PBE0 predicts that Ag<sub>7</sub>PbP<sub>3</sub>S<sub>12</sub> (P2<sub>1</sub>/c) (remark: it relaxed far from the starting structure) has a theoretical E<sub>g</sub> (direct) of 3.54 eV.
Experiment gives NaAsS2 (P21/c) a band gap of 2.23 eV. CAM-B3LYP gives NaAsS2 (P21/c) (on the r2SCAN structure) a theoretical E<sub>g</sub> (direct) of 4.64 eV.
In experiments on Ag2MoO4 (Fd-3m), the optical gap is 3.38 eV (the highest of five samples, the lowest being 3.30 eV, at an unstated temperature, by diffuse reflectance, on a powder). an optimally tuned hybrid with spin-orbit coupling predicts that Ag2MoO4 (Fd-3m) (on the r2SCAN structure) has a theoretical E<sub>g</sub> (direct) of 4.82 eV.
In the lab, CuSiO3·H2O (R-3) shows a band gap of 3.8 eV (rhombohedral dioptase, hexahydrate, powder, 300 K, UV-VIS reflectance). PBE+D3 predicts that CuSiO<sub>3</sub>·H<sub>2</sub>O (R-3) has a theoretical E<sub>g</sub> (direct) of 0.96 eV.